Calculated properties

Eu5Ta4O15 (P-3m1) by PBE+U -> net magnetic moment μ 1.46 Bohr magnetons per atom
CrPt2CoO4 (P-1), +2.4% biaxial strain in the (010) plane by GGA-PBEsol -> net magnetic moment μ 0.00 Bohr magnetons per atom
MnPO4 (Pnma) by r²SCAN -> net magnetic moment μ 0.67 Bohr magnetons per atom
MoVS2Se2 (P-6m2), +1.2% biaxial strain in the (0001) plane by PBE+D3(BJ) -> net magnetic moment μ 0.15 Bohr magnetons per atom
VSeTe, isolated sheet, +0.5% biaxial strain in its plane by GGA-PBE -> net magnetic moment μ 0.33 Bohr magnetons per atom
VSn2S6 (P-3m1), +3% uniaxial strain along [0001] by HSE -> net magnetic moment μ 0.11 Bohr magnetons per atom
WVS2Se2 (P3m1), +3% biaxial strain in the (0001) plane by LDA -> net magnetic moment μ 0.10 Bohr magnetons per atom
FeCoNi (Imm2), +1% uniaxial strain along [010], other dimensions held by GGA-PBEsol -> net magnetic moment μ 1.59 Bohr magnetons per atom [experiment: unstrained Fe0.333Co0.333Ni0.333 (alloy, Fm-3m): saturation moment per atom = 1.702 μB (5 K, SQUID magnetometry)]